Q: What does PBEsol give for Ag4Pt3 [Imm2]?
A: The density of electronic states g(E) within roughly 0.2 eV on either side of the Fermi level is 0.602 states/eV per atom.

Task: estimate the PBEsol result for a 2D slab of NpSO5 (+1.2% biaxial strain in its plane).
Answer: magnetic moment 0.14 μ_B/atom

Task: estimate the rVV10 result for C10H14O4Pt [P-1] (-1% biaxial strain in the (001) plane).
Answer: average volume per atom 9.0 Å^3/atom
Experiment gives unstrained C10H14O4Pt (P-1) a volume of 9.54 Å³/atom (200 K, diffraction).

Task: estimate the r2SCAN+D4 result for C28H32ZnO9 [C2].
Answer: theoretical minimum direct band gap 3.050 eV

Task: estimate the BLYP result for TiWAs2 [Pmc21].
Answer: theoretical band gap 0.00 eV

Task: estimate the WC result for VPd3 [Pm-3m] (spins parallel).
Answer: theoretical band gap 0.00 eV

Task: estimate the PET-OMat-S (machine-learned potential) result for FeNi9Zn2 [P4/mmm] (-2% biaxial strain in the (001) plane).
Answer: elastic strain energy 6.100 meV per atom and mean in-plane normal stress in the tension-positive convention -4.610 GPa

Q: What does SevenNet-0 (machine-learned potential) give for VW8 [I4/mmm]?
A: The lowest zone-centre optic mode frequency (negative when imaginary) is 64.10 cm^-1.

Task: estimate the BEEF-vdW result for ZrTiTe6 [P-1] (remark: doubtful: it includes the strain energy of another functional's geometry).
Answer: ΔH_f -0.55 eV/atom

Task: estimate the SCAN+rVV10 result for scheelite-type ScVO4 [I41/a] (remark: doubtful).
Answer: electron band mass 3.48 m_0

Task: estimate the r2SCAN result for Cu2HgSnSTe3 [Cm] (+1% uniaxial strain along [010]).
Answer: unit-cell parameter a 8.602 Å, lattice parameter b 8.718 Å, unit cell dimension c 7.319 Å, density ρ 6.393 g cm⁻³, average nearest-neighbor distance 2.481 Å and shortest Hg–neighbor distance in the first coordination shell 2.679 Å

Task: estimate the PET-OMat-S (machine-learned potential) result for NbWRh6 [P-3m1].
Answer: average volume per atom 14.6 Å^3/atom